With vdW-DF-cx, we obtain for Hf2ZrSe5Te (Cm) a near-Fermi-level density of states (DOS, window half-width ≈ 0.4 eV) of 0.168 states/eV per atom. With rVV10, we obtain for 2H-NbSe₂ an atomic volume of 23.0 Å^3/atom. As measured, it has a volume of 21.44 Å³/atom (diffraction). Calculations on SbInSe3 (P21/m) with PET-OMAD-S (machine-learned potential) (remark: without LO-TO splitting) yield a highest phonon wavenumber at q = 0 (without LO–TO splitting) of 196 1/cm. With DFT-PBEsol, we obtain for orthorhombic ordered Sr₀.₅Ca₀.₅Cu (#38) a near-Fermi-level density of states (DOS, window half-width ≈ 0.2 eV) of 0.550 states/eV per atom, an average Fermi velocity of 5.120 10⁵ m/s, an isotropic shear modulus μ (Hill approximation) of 17.89 GPa, a Hill Young's modulus EH of 45.76 GPa, a ħω_p (directional average) of 4.408 eV and a directionally averaged resistivity–mean free path product of 15.41 10⁻¹⁶ Ω m². With DFT-PBEsol, we obtain for Rb2Cd2F4BrCl (I4mm) an enthalpy of formation of -2.07 eV/atom. With DFT-HSE06, we obtain for monoclinic ZnSn₂PbS₄ (#8) (+3% biaxial strain in the (100) plane, other dimensions held) a calculated minimum vertical band gap of 2.133 eV, a strain energy of 9.020 meV atom⁻¹ and an average in-plane stress (tensile positive) of 1.726 GPa. Calculations on hexagonal Hf₂MgC (#194) with revTPSS yield a near-Fermi-level density of states (DOS, window half-width ≈ 0.2 eV) of 0.669 states/eV per atom. Calculations on AgCu (P4/mmm) with AM05 yield an enthalpy of formation of 0.10 eV/atom.